Task: estimate the revPBE+D3 result for RbLuSe2 in R-3m.
Answer: volume 30.1 Å³/atom
Experiment gives it a volume of 29.06 Å³/atom (153 K, diffraction).

Q: What does vdW-DF-C09 give for Ca3AsSb in Pm-3m?
A: The volume is 31.7 Å³/atom.

Q: What does PBE give for NbMoN2 in P6_3/mmc?
A: The volume is 10.5 Å³/atom.

Q: What does LDA give for Ni3Sn2Sb2 in Cm?
A: The volume is 17.4 Å³/atom.

Q: What does PBE+U give for Au2CoGeO4 in Pc?
A: The volume is 15.7 Å³/atom.

Task: estimate the PBEsol result for nickel in Fd-3m (at 4.5 GPa).
Answer: volume 10.7 Å³/atom
Experimentally, Ni (Fm-3m) at ambient pressure has a volume of 10.94 Å³/atom (diffraction).

Q: What does PET-OMAD-S (machine-learned potential) give for sphalerite (zinc sulfide)?
A: The volume is 19.2 Å³/atom.
As measured, it has a volume of 19.09 Å³/atom (diffraction).

Task: estimate the WC result for Mg3Zn5O8 in Pm (biaxially strained by +2% in the (001) plane).
Answer: volume 12.4 Å³/atom

Q: What does CHGNet 0.3.0 (machine-learned potential) give for TaAl5 in P6_322?
A: The volume is 16.2 Å³/atom.

Q: What does PBE give for TiWO5 in Pmm2 (+1.6% strain applied along the [010] axis)?
A: The volume is 13.6 Å³/atom.

Task: estimate the PBE+D3(BJ) result for MoReP2Cl2 in P-6m2 (at 2 GPa).
Answer: volume 16.0 Å³/atom

Q: What does LDA give for LiNb2O5 in Cmcm?
A: The volume is 12.1 Å³/atom.